First-principles data

Compound  Symmetry  System  Functional  Mean atomic volume [Å3/atom]  measured
KLaO₆Sn₂  P4/mmm  -  r2SCAN  13  -
GaIn₄N₈Sc₃  P3m1  -  r2SCAN  15  -
cerium monotelluride (CeTe)  Fm-3m  -  PBEsol  30  volume 31.95 Å³/atom (diffraction)
CuPt-ordered Ga2PAs  R3m  -  GFN1-xTB (tight binding)  23  -
Co₅MgO₆  P3m1  at 8 GPa  MACE-MPA-0 (machine-learned potential)  12  -
BiInN₄Sc₂  P4/mmm  -2% biaxial strain in the (001) plane  PET-OMat-S (machine-learned potential)  13  -
ZnPtAgGa  F-43m  -  PBEsol  15  -
GaN₂Sc  P3m1  -2% biaxial strain in the (11-20) plane  PET-OMAD-S (machine-learned potential)  13  -
Ga₂IrPtSc₄  R-3m  +1.6% biaxial strain in the (0001) plane  PBEsol  18  -
CSTl₂V  P-6m2  -  PET-OMat-S (machine-learned potential)  20  -
CHfNTi  R3m  +3.6% uniaxial strain along [1-100]  r2SCAN  11  -
MoO₄Se  P2/m  at 2.5 GPa  PET-OMat-S (machine-learned potential)  12  -